| Crystal | Symmetry | Case | lab value | Method | Remark | Result |
|---|---|---|---|---|---|---|
| KNbO3 | Pm-3m | +1% uniaxial strain along [001] | - | HSE | doubtful: two programs disagree under PBEsol | imaginary part of the refractive index at 193 nm 1.249 |
| C18H8N4O2 | P21/c | at a pressure of 4 GPa | - | rev-vdW-DF2 | - | theoretical minimum direct band gap 1.078 eV |
| Au2SiO3 | P21/m | - | - | r2SCAN+D3(BJ) | - | reciprocal of the direction-averaged inverse hole effective mass 1.554 mₑ |
| ScAuTe2 | I-42d | - | - | vdW-DF3-opt1 | - | formation energy from the elements -0.52 eV/atom |
| In3AuPt | P2/m | - | - | N12 | - | density of states within about 0.2 eV of the Fermi energy 0.311 states/eV per atom |
| InCu2Co3 | C2/m | - | - | SevenNet-0 (machine-learned potential) | - | formation energy from the elements 0.16 eV/atom |
| silicon diselenide | P21/c | - | SiSe2 (Ibam): volume 28.28 Å³/atom (diffraction) | PET-OMat-S (machine-learned potential) | - | mean atomic volume 28.4 Å^3/atom |
| B2 plutonium monotelluride | - | - | - | vdW-DF2 | - | magnetization M 2.99 μ_B/atom |
| MgPb3Sn2Te6 | P3m1 | - | - | GGA-PBEsol | without LO-TO splitting | highest-frequency Γ mode without LO–TO splitting 200 1/cm |
| SnSc5Se4 | I4/m | - | - | OFR2 | - | density of states within about 0.2 eV of the Fermi energy 0.520 states/eV per atom |
| Ga4InAlCu2La2 | Pmm2 | - | - | mBEEF | - | mean atomic volume 19.6 Å^3/atom |
| Pd9Fe2Hf | P4/mmm | ε_biax = -1% in the (110) plane | - | PET-OMat-S (machine-learned potential) | - | strain-induced change in total energy 2.752 meV atom⁻¹; average in-plane stress (tensile positive) -2.964 GPa |
| InCuRbF6 | P-31m | - | - | GGA-PBEsol | - | theoretical band-gap energy 0.00 eV |
| C3H3BrN2O3 | P21/m | - | - | r2SCAN+D3(BJ) | doubtful | reciprocal of the direction-averaged inverse hole effective mass 2.804 mₑ |
| Cu2Sr2O5 | Pbam | uniaxial strain ε = -1% along [001] | - | r²SCAN | - | density of states within about 0.4 eV of the Fermi energy 0.419 states/eV per atom; strain-induced change in total energy 0.461 meV atom⁻¹; uniaxial stress (+ tensile, − compressive) -1.636 GPa |
| chromium sulfide chloride | P3m1 | - | - | DFT-LDA | - | mean atomic volume 18.0 Å^3/atom |
| GaMgF5 | C2/c | - | - | GW (G0W0 from HSE06) | - | theoretical band-gap energy 10.57 eV |
| tin(IV) sulfide | - | 2D slab, +1.2% in-plane biaxial strain | - | r²SCAN | - | E_vac − E_CBM 5.21 eV |
| SmKTe2 | R-3m | - | - | GGA-PBEsol | - | magnetization M 1.25 μ_B/atom |
| AlNb2TiC3 | R3m | - | - | PET-OMat-S (machine-learned potential) | - | mean atomic volume 12.1 Å^3/atom |
| Cd4Sn4Te3Se5 | Cmm2 | at the lattice parameters of Sn4Zn4Te3Se5 | - | r2SCAN+rVV10 | - | mean nearest-neighbour (NN) spacing 2.758 Å; average Cd-site bond length (8 nearest neighbors) 2.902 Å |
| Mn3Pd5 | P2/m | - | Mn3Pd5 (orthorhombic, Cmmm): ordered moment 4.2 μB (powder, for Mn, one of two inequivalent Mn sites, neutron diffraction) | r²SCAN | - | density of states within about 0.4 eV of the Fermi energy 0.371 states/eV per atom; max. atomic spin moment ms 4.275 Bohr magnetons |
| MnCoY2CSi2 | Cm | uniaxial strain ε = -2% along [001] | - | GGA-PBEsol | - | density of states within about 0.2 eV of the Fermi energy 0.438 states/eV per atom; strain-induced change in total energy 3.394 meV atom⁻¹; uniaxial stress (+ tensile, − compressive) -3.800 GPa |
| Ag3O2 | R-3m | - | - | GGA-PBEsol | - | elastic stiffness constant C33 69.16 GPa; elastic stiffness constant C44 7.17 GPa; Poisson's ratio νH in the Hill approximation 0.425; polycrystalline longitudinal elastic wave velocity vl 2.719 km/s; polycrystalline shear wave velocity 0.981 km/s; Debye characteristic temperature from elastic data 131.9 K |
| Si4CSn3 | Pmm2 | ε_biax = +1% in the (001) plane | - | GGA-PBEsol | - | density of states within about 0.2 eV of the Fermi energy 0.210 states/eV per atom; strain-induced change in total energy 1.290 meV atom⁻¹; average in-plane stress (tensile positive) 1.021 GPa |
| Ni9ScY2 | R-3m | - | - | GGA-PBEsol | - | formation energy from the elements -0.39 eV/atom |
| Ga5NPAs3 | Imm2 | - | - | HSE | - | mean atomic volume 19.6 Å^3/atom |
| Pt3PdGeSi3 | R3 | at the lattice parameters of PdNi3GeSi3 | - | r²SCAN | - | density of states within about 0.2 eV of the Fermi energy 0.315 states/eV per atom |
| barium iron tantalate | P4/mmm | ε_biax = +0.8% in the (001) plane | - | PET-OMat-S (machine-learned potential) | not the ground state | mean atomic volume 14.0 Å^3/atom |
| ScFeBi2O6 | P4/mmm | - | - | MACE-MPA-0 (machine-learned potential) | - | bulk elastic modulus 148 GPa |
| Al2Ir3Ta | P4/mmm | at a pressure of 10 GPa | - | optB86b-vdW | - | density of states within about 0.2 eV of the Fermi energy 0.258 states/eV per atom |
| PZO | Amm2 | +4.5% shear deformation between [100] and [010] | - | GGA-PBEsol | - | theoretical band-gap energy 2.51 eV |